First-principles data

formula	symmetry	case	method	remark	result	measured
monoclinic Ga1 In3 S1 Se3	#8	two-dimensional structure, 2 ML	HSE06@PBE	-	computed lowest direct band-gap energy E_dir 1.833 eV	-
orthorhombic Al2 Mg3 S6	#58	-	PET-MAD-S 1.6 (machine-learned potential)	-	Debye temperature from elastic constants 405.9 K	-
HfNbTi2O8	Cmm2	-	DFT-PBEsol	doubtful	near-Fermi-level density of states (DOS, window half-width ≈ 0.4 eV) 0.345 states/eV per atom; spin polarisation near the Fermi level 37.96 %	-
monoclinic Al6 As5 P1	#6	-	PBE+D3(BJ)	doubtful: it includes the strain energy of another functional's geometry	formation energy per atom -0.44 eV/atom	-
orthorhombic barium zinc fluoride	#36	(010)-oriented surface, thickness t = 21.8 Å	DFT-r2SCAN	-	surface energy per unit area 0.35 J m⁻²	-
orthorhombic zirconium disilicide	#70	(001)-oriented surface, thickness t = 6.7 Å	RPBE	-	near-Fermi-level density of states (DOS, window half-width ≈ 0.2 eV) 0.711 states/eV per atom	-
monoclinic Co1 Ni3 Si4	#6	point defect Ge_Si (site 3 of 4), substituted fraction x = 1/16	MACE-MPA-0 (machine-learned potential)	-	ΔE_sub 0.48 eV	-
monoclinic Li1 Na2 O6 Rh3	#12	point defect Rh_Na×, 36-site supercell	DFT-PBE	-	net magnetic moment of the simulation cell (spin only) 2 μB; largest local magnetic moment (spin contribution) 1.254 μB	-
full-Heusler VCo2Sn	-	-	PET-OMat-S (machine-learned potential)	-	V/N 13.6 Å3/atom	volume 13.37 Å³/atom (diffraction)
rhombohedral bismuth telluride	#166	two-dimensional structure, 1L	PBEsol+D3	-	cleaving energy 0.53 J m⁻²	-
c-silicon	-	(111)-oriented surface, H-terminated 18.9 Å slab	DFT-r2SCAN	-	ionization potential 4.88 eV	-
fcc nickel	-	(001)-oriented surface, thickness t = 10.6 Å	DFT (LDA)	-	spin polarisation near the Fermi level -82.14 %; largest local magnetic moment (spin contribution) 0.709 μB	-